First-principles data

SnSi7C8 [Cm] by r²SCAN -> minimum distance from Sn to its nearest neighbors 2.061 Å, longest Sn–neighbour distance in the first coordination sphere 2.134 Å
NbW2MoS8 [P-6m2, hexagonal] by GFN1-xTB (tight binding) -> lowest zone-center optical phonon frequency (negative if imaginary) 13.24 cm^-1
Mg4ZnS5 [C2/m] by PBE -> enthalpy of formation -1.2 eV/atom
orthorhombic SiSe2 [Ibam, orthorhombic], +3% (100) biaxial strain, out-of-plane dimension fixed by LDA (remark: doubtful: it relaxed to a cell whose proportions differ from the given one's by over 8%) -> hole effective mass (harmonic mean over directions) 1.086 m_e, strain energy 10.85 meV atom⁻¹, mean in-plane stress (negative in compression) 2.135 GPa
YFe3 [R-3m], +2% biaxial strain in the (0001) plane, other dimensions held by PET-OMat-S (machine-learned potential) -> strain energy 7.335 meV atom⁻¹, mean in-plane stress (negative in compression) 3.819 GPa
Pd3Pt3GeSi2 [P-6, hexagonal] by MACE-MPA-0 (machine-learned potential) (remark: without LO-TO splitting) -> top zone-centre optical mode 335 cm^-1
2H-PbI2 [P-3m1, trigonal], +3% isotropic strain within the (0001) plane by rev-vdW-DF2 (remark: without LO-TO splitting) -> top zone-centre optical mode 103 cm^-1 [experimental value: PbI2 (P-3m1): highest zone-centre phonon 93.97 cm⁻¹ (film, Raman spectroscopy)]
NaTl-type LiZn [Fd-3m, cubic] by LDA (remark: without LO-TO splitting) -> top zone-centre optical mode 468 cm^-1